According to GGA-PBEsol, Sr₃Ba₃P₃ICl₂ (Cm, no. 8) (-1.2% biaxial strain in the (001) plane) has a volume of 33 Å3/atom.
According to HSE, Ta₂Y₂GeSi (P4mm, no. 99) (remark: doubtful: it includes the strain energy of another functional's geometry) has a formation energy of -0.7 eV atom⁻¹.
According to SevenNet-0 (machine-learned potential), rocksaline MoMgN₂ (-3% biaxial strain in the (10-10) plane) has an E_strain of 27.32 meV atom⁻¹ and a mean in-plane normal stress in the tension-positive convention of -15.21 GPa.
According to GGA-PBEsol, Al₂Sr (P4/nmm, no. 129) has a volume of 26 Å3/atom.
At the r²SCAN level, InSc₂Cu₃O₆ (C2/m, no. 12) shows an average distance between In and its 6 nearest neighbours of 2.184 angstrom and an average distance between Sc and its 6 nearest neighbours of 2.129 angstrom.
At the HSE level, PtPd₂MnO₆ (Cmmm, no. 65) (+0.75% biaxial strain in the (001) plane) shows a volume of 11 Å3/atom.
According to GGA-PBEsol, Rh₂BaSb (R3̄m, no. 166) has a lowest zone-centre optic mode frequency (negative when imaginary) of 57.39 cm⁻¹, a phonon resistivity ρph perpendicular to c at T = 300 K of 20.34 μΩ·cm, a ρc (phonon-limited, 300 K) of 118.7 μΩ·cm, an electron-phonon coupling constant λ of 0.294 and an electronic mean free path ℓ at 300 K of 7.684 nm.
According to r²SCAN, Pb₃Cd₂S₃Se₂ (Imm2, no. 44) (on the lattice of Cd2Hg3S3Se2) has a lowest zone-centre optic mode frequency (negative when imaginary) of -83.63 cm⁻¹.
According to HSE, ordered PbSe₀.₈Te₀.₂ (R3̄m, no. 166) (+2% biaxial strain in the (0001) plane) has a lattice parameter a of 4.499 angstrom, a lattice parameter c of 52.96 angstrom, a density ρ of 7.938 g/cc, a nearest-neighbor distance averaged over all atoms of 3.127 angstrom, a shortest Pb nearest-neighbour distance of 3.110 angstrom and a maximum distance from Pb to its first-shell neighbors of 3.245 angstrom.
At the r²SCAN level, LuNaAs₂O₆ (R3, no. 146) shows a volume of 13 Å3/atom.
At the HISS level, BaScAl (P4/nmm) (on the lattice of BaScSn) shows a calculated energy gap of 0.0 eV.
At the GGA-PBEsol level, LaTe2 (C2/m) shows a volume of 36 Å3/atom. When LaTe2 (P4/nmm) is measured, the volume is 31.74 Å³/atom (diffraction).